Q: What does r2SCAN give for Ba3Hf2O7 (I4/mmm)?
A: The ion-clamped dielectric constant is 4.16, the ε0 − ε∞ is 26.0, the refractive index (RI) is 2.04, the birefringence is 0.012, the normal-incidence reflectance below the band gap is 0.117 and the electronic contribution to the polarizability is 23.3 Å³ per formula unit.

Task: estimate the HSE06 result for AgFeCr2O8 (P-3m1).
Answer: ion-clamped dielectric constant 4.53, refractive index (RI) 2.13, birefringence 0.246, normal-incidence reflectance below the band gap 0.130 and electronic contribution to the polarizability 21.2 Å³ per formula unit

Task: estimate the HSE06 result for SrGa2Se2S2 (Cccm).
Answer: ion-clamped dielectric constant 5.18, refractive index (RI) 2.28, birefringence 0.321, normal-incidence reflectance below the band gap 0.152 and electronic contribution to the polarizability 24.3 Å³ per formula unit

Task: estimate the r2SCAN and r2SCAN+rVV10 result for Ge4Se3S (P-1, no. 2).
Answer: ion-clamped dielectric constant 12.3, ε0 − ε∞ 6.77, refractive index (RI) 3.50, birefringence 0.168, normal-incidence reflectance below the band gap 0.309 and electronic contribution to the polarizability 34.7 Å³ per formula unit

Task: estimate the HSE06 result for VB2O4 (C2/c).
Answer: ion-clamped dielectric constant 3.55, refractive index (RI) 1.88, birefringence 0.125, normal-incidence reflectance below the band gap 0.094 and electronic contribution to the polarizability 6.16 Å³ per formula unit

Q: What does HSE06 give for Bi2(CO3)3 (I213)?
A: The ion-clamped dielectric constant is 3.21, the refractive index (RI) is 1.79, the birefringence is 0.000, the normal-incidence reflectance below the band gap is 0.081 and the electronic contribution to the polarizability is 21.2 Å³ per formula unit.

Task: estimate the HSE06 result for CaLa2SnO6 (R-3, no. 148).
Answer: ion-clamped dielectric constant 3.92, refractive index (RI) 1.98, birefringence 0.068, normal-incidence reflectance below the band gap 0.108 and electronic contribution to the polarizability 17.0 Å³ per formula unit

Task: estimate the r2SCAN and HSE06 result for HgCr2S4 (Fd-3m).
Answer: ion-clamped dielectric constant 8.37, ε0 − ε∞ 4.19, refractive index (RI) 2.89, birefringence 0.000, normal-incidence reflectance below the band gap 0.236 and electronic contribution to the polarizability 23.1 Å³ per formula unit
Measurements on it find an electronic permittivity of 7 (normal cubic spinel, ceramic, 300 K, far-infrared reflectivity fit).

Task: estimate the HSE06 result for Tb4N2Se3 (C2/m).
Answer: ion-clamped dielectric constant 6.18, refractive index (RI) 2.49, birefringence 0.116, normal-incidence reflectance below the band gap 0.182 and electronic contribution to the polarizability 31.5 Å³ per formula unit

Task: estimate the r2SCAN+U and HSE06 result for CuCo2F9 (C2, no. 5).
Answer: ion-clamped dielectric constant 3.23, ε0 − ε∞ 4.46, refractive index (RI) 1.80, birefringence 0.018, normal-incidence reflectance below the band gap 0.081 and electronic contribution to the polarizability 16.5 Å³ per formula unit

Q: What does r2SCAN give for SrMg2WN4 (Pmn21, no. 31)?
A: The ion-clamped dielectric constant is 4.71, the ε0 − ε∞ is 5.19, the refractive index (RI) is 2.17, the birefringence is 0.037, the normal-incidence reflectance below the band gap is 0.136 and the electronic contribution to the polarizability is 15.5 Å³ per formula unit.

Q: What does r2SCAN give for monocalcium phosphate (P-1, no. 2) (remark: has imaginary modes)?
A: The ion-clamped dielectric constant is 2.52, the refractive index (RI) is 1.59, the birefringence is 0.064, the normal-incidence reflectance below the band gap is 0.052, the electronic contribution to the polarizability is 12.0 Å³ per formula unit and the highest longitudinal-optic (LO) polar mode frequency is 3506 cm⁻¹.
In the lab, it shows a refractive index of 1.602 (triclinic, single crystal, at 610 nm, greatest principal value).